First-principles data

Q: What does r²SCAN+rVV10 give for L12 VPt3?
A: The E_form is -0.5 eV atom⁻¹.
As measured, VPt3 (I4/mmm) has a formation enthalpy of -110 kJ/mol (direct synthesis calorimetry at 1473 K).

Q: What does r²SCAN+D3(BJ)-ATM give for Ti9O17 [#2] (+2% (010) biaxial strain)?
A: The V/N is 11 Å³ per atom.
When unstrained Ti9O17 (P-1) is measured, the volume is 10.45 Å³/atom (diffraction).

Q: What does GGA-PBEsol give for UCoGa5 [#123]?
A: The E_form is -0.3 eV atom⁻¹.

Q: What does r²SCAN give for Rb3NiH6 [#225] (remark: without LO-TO splitting)?
A: The maximum zone-center phonon frequency (no LO-TO splitting) is 1622 cm-1.

Q: What does LAK give for AlB2-type chromium diboride (uniaxial [0001] strain of +0.5%)?
A: The magnetic moment is 0.0 μB/atom.

Q: What does vdW-DF2 give for LiMnIrO6 [#162] (remark: doubtful: the average over energy may be far from the value at the Fermi level itself, and can even change the other way)?
A: The DOS near E_F (about ±0.4 eV) is 0.609 states/eV per atom.

Task: estimate the PBEsol+DMFT result for TiNi4Cu [F-43m] (at 10 GPa).
Answer: max. long-lived d moment (PM state) 0.079 μB, max. d-shell μ_inst 1.623 μB and quasi-particle mass in units of the bare band mass 1.455

Task: estimate the HSE result for Mg2SbPO6 [#63].
Answer: calculated direct band gap 4.595 eV